Simulation summary

Crystal	Symmetry	System	Theory	Remark	Result	experimental value
La3ZnGaS7	P63	-	r2SCAN+rVV10	-	K0 63 GPa	-
CaZn2P2	P-3m1	-	r2SCAN	-	mass per unit volume 4.07 g/cm^3; energy above the convex hull of competing phases -105 meV/atom; crystal binding energy relative to isolated atoms 3.21 eV per atom	-
NaSr5GdMg5O12	P21/m	-	r2SCAN	-	K0 109 GPa	-
Y4CuTe4	P-43m	-	r2SCAN+rVV10	-	enthalpy of formation -1.19 eV per atom	-
GaAl3N4	Pmn21	-	r2SCAN+rVV10	-	mass per unit volume 4.05 g/cm^3; energy above the convex hull of competing phases 2 meV/atom; crystal binding energy relative to isolated atoms 5.62 eV per atom	-
LiNi2Ge2	P-3m1	(12-32) surface, no spin	r2SCAN	-	workfunction 4.06 eV	-
NaLa2Lu3	P-3m1	-	PBEsol	-	magnetization M 0.00 μB/atom	-
Ta2ZnN (0001) surface	P-3m1	-	r2SCAN	on (0001), nearest to Zn	r2SCAN H2O(g) dissociative chemisorption barrier 0.44 eV; DFT-r2SCAN reaction barrier for H2O dissociation from the adsorbed molecular precursor 0.87 eV; transition-state energy ETS for dissociative adsorption of H2O (r²SCAN) 0.44 eV	-
titanium oxynitrate (110) surface	Cmc21	-	r2SCAN+U+rVV10	-	ionization energy 8.34 eV	-
metallic silver	C2/m	-	r2SCAN+rVV10	-	volume 18.3 Å³/atom	Ag (Fm-3m): volume = 17.06 Å³/atom (diffraction)
Ta12Re4CuS4	P-42m	(001) surface	r2SCAN	-	specific surface energy 0.31 J m⁻²	-
ordered RhIn0.75Al0.25	P2/m	-	r2SCAN	-	mass per unit volume 10.34 g/cm^3; energy above the convex hull of competing phases 39 meV/atom; crystal binding energy relative to isolated atoms 4.71 eV per atom; DOS at EF 0.29 per eV per atom	-